DFT results

With DFT-HSE06, we obtain for Ruddlesden-Popper Sr2TiO4 a V/N of 13.5 Å^3/atom. Experimentally, Sr2TiO4 (I4/mmm) has a volume of 13.58 Å³/atom (diffraction).
With DFT-r2SCAN, we obtain for BaLa8CoSi6O26 (space group P3) a V/N of 13.8 Å^3/atom.
With DFT-r2SCAN, we obtain for Hf3Ni7 (space group P-1) a V/N of 13.2 Å^3/atom.
Calculations on CdZn2 (space group Fm-3m) with DFT-r2SCAN yield a V/N of 19.9 Å^3/atom.
Calculations on LiSrP (space group P6_3/mmc) with r2SCAN+rVV10 yield a V/N of 22.0 Å^3/atom.
With r2SCAN+U, we obtain for Ni7Al16SnO32 (space group Cm) a V/N of 9.6 Å^3/atom.
Calculations on BaGe3O4 (space group P-62c) with DFT-r2SCAN yield a V/N of 17.0 Å^3/atom.
With r2SCAN+rVV10, we obtain for Sb2F7 (space group P21/m) a V/N of 14.8 Å^3/atom.
Calculations on CuRhSnS4 (space group P4_122) with r2SCAN+rVV10 yield a V/N of 18.4 Å^3/atom.
Calculations on Bi24RuAs7S48 (space group P1) with r2SCAN+rVV10 yield a V/N of 25.2 Å^3/atom.
Calculations on Sb2TeCl (space group R-3m) with r2SCAN+rVV10 yield a V/N of 32.4 Å^3/atom.
With DFT-r2SCAN, we obtain for modified-fluorite RuO2 a V/N of 9.5 Å^3/atom. As measured, RuO2 (P42/mnm) has a volume of 10.45 Å³/atom (diffraction).
With DFT-HSE06, we obtain for CaLa2HfO6 (space group R-3) a V/N of 14.8 Å^3/atom.
With DFT-r2SCAN, we obtain for Al31HfO48 (space group R3) a V/N of 8.6 Å^3/atom.
Calculations on Dy2Rh3Si5 (space group C2/c) with DFT-r2SCAN yield a V/N of 16.2 Å^3/atom.
With r2SCAN+rVV10, we obtain for Ba3In2P4 (space group C2/c) a V/N of 29.9 Å^3/atom.
Calculations on Sr2PdTl3 (space group Cm) with DFT-r2SCAN yield a V/N of 28.6 Å^3/atom.
With r2SCAN+rVV10, we obtain for CdAs2 (space group P-3m1) a V/N of 21.6 Å^3/atom.
Calculations on Hf2Ni3Si4 (space group Cmce) with DFT-r2SCAN yield a V/N of 13.2 Å^3/atom.
Calculations on SrIr4Ge6 (space group I-42m) with DFT-r2SCAN yield a V/N of 18.1 Å^3/atom.
With DFT-r2SCAN, we obtain for OsGe32Si31 (space group P-43m) a V/N of 21.3 Å^3/atom.
With r2SCAN+rVV10, we obtain for Ag2SnTe2Se (space group Cmc2_1) a V/N of 31.1 Å^3/atom.
With r2SCAN0, we obtain for PdSi7O16 (space group C2) a V/N of 15.0 Å^3/atom.
Calculations on La7PtNb24O72 (space group P1) with DFT-r2SCAN yield a V/N of 14.1 Å^3/atom.
With DFT-HSE06, we obtain for PbHfO3 (space group Pbam) a V/N of 14.2 Å^3/atom. In experiments on PbHfO3 (Pbam), the volume is 14.10 Å³/atom (100 K, diffraction).
Calculations on Ta2Nb3C4F (space group C2/m) (without spin polarization) with DFT-r2SCAN yield a V/N of 11.8 Å^3/atom.
Calculations on Ti15WS32 (space group R-3m) with DFT-r2SCAN yield a V/N of 19.6 Å^3/atom.
With r2SCANh, we obtain for Ca16Ge16PN31 (space group C2) a V/N of 13.4 Å^3/atom.
Calculations on CuAlP2Se6 (space group P312) with r2SCAN+rVV10 yield a V/N of 22.4 Å^3/atom.
With r2SCAN+rVV10, we obtain for ZnSnBiSb (space group R3m) a V/N of 32.5 Å^3/atom.
With DFT-r2SCAN, we obtain for YNi2 (space group Fd-3m) a V/N of 15.1 Å^3/atom. In experiments on it, the volume is 15.43 Å³/atom (diffraction).
Calculations on Ag2CdSiTe4 (space group I-42m) with HSE06+D3 yield a V/N of 29.9 Å^3/atom.